Computed values

Formula & Symmetry & System & experiment & Functional & Remark & Result \\
\hline
Mo2S2SeTe & P3m1, #156 & +1% (0001) biaxial strain & - & r2SCAN+rVV10 & - & strain-induced change in total energy 2.885 meV atom⁻¹; mean in-plane stress σ_∥ (positive = tensile) 2.231 GPa \\
MoNbSe3Te & P3m1, #156 & -1% (0001) biaxial strain & - & r2SCAN+D3(BJ) & - & relative change in the (0001) interplanar spacing 0.364 % \\
Ta4InTe4Se4 & F-43m & - & - & LDA & doubtful: it includes the strain energy of another functional's geometry & ΔH_f -0.48 eV per atom \\
AlN & Fm-3m & +2% biaxial strain in the (111) plane & unstrained AlN (P63mc): volume = 10.43 Å³/atom (diffraction) & MEAM (force field) & - & atomic volume 8.9 Å³ per atom \\
4H-SiC & P63mc & -2% uniaxial strain along [0001] & unstrained SiC (R3m): volume = 10.35 Å³/atom (diffraction) & GFN1-xTB (tight binding) & - & atomic volume 11.1 Å³ per atom \\
Zr2GaBi & Amm2 & +3% shear strain between [001] and [010] & - & LDA & - & mean density of states in a window of roughly ±0.2 eV centred on E_F 0.357 states/eV per atom; average Fermi velocity 3.758 10⁵ m/s; strain-induced change in total energy 1.783 meV atom⁻¹; τ 0.926 GPa \\
NiPtGeSi & P21, #4 & uniaxial strain ε = -0.75% along [100] & - & LDA & - & atomic volume 13.6 Å³ per atom \\
Janus SnSSe & - & - & - & PET-OMat-S+D3(BJ) (machine-learned potential) & - & atomic volume 24.3 Å³ per atom \\
YAg2P2 & I4/mmm & - & - & GGA-PBEsol & - & lowest zone-center optical phonon frequency (negative if imaginary) 54.71 cm⁻¹ \\
Pt2Ir & Immm, #71 & - & - & GGA-PBE & - & a 2.799 angstrom; lattice constant b 3.914 angstrom; c-axis lattice parameter 8.329 angstrom; calculated density 21.20 g/cm³; average nearest-neighbour interatomic distance 2.755 angstrom; shortest center-to-vertex distance in the Ir coordination polyhedron 2.770 angstrom \\
tetragonal BiOI & P4/nmm, #129 & - & a = 3.985, c = 9.129 Å (PbFCl type), density = 7.922 g/cm³ & PBE+D3(BJ) & - & a 4.002 angstrom; c-axis lattice parameter 9.117 angstrom; calculated density 8.005 g/cm³; average nearest-neighbour interatomic distance 2.692 angstrom \\
Cd2SeTe & P3m1, #156 & - & - & BLYP & - & bulk elastic modulus 35 GPa \\
Hf3PbSr2O9 & P4/mmm, #123 & shear strain of +3.6% between the [100] and [001] directions & - & GGA-PBE & - & electron effective mass m* 0.80 mₑ \\
Cd2GeSiO6 & R3 & +1.6% uniaxial strain along [0001] & - & GGA-PBEsol & without LO-TO splitting & maximum zone-center phonon frequency (no LO-TO splitting) 709 cm⁻¹ \\
Nb2SSe3 & P-6m2, #187 & - & - & GFN1-xTB (tight binding) & - & atomic volume 17.2 Å³ per atom \\
WHfO5 & Pm, #6 & - & - & MACE-MPA-0 (machine-learned potential) & - & atomic volume 14.6 Å³ per atom \\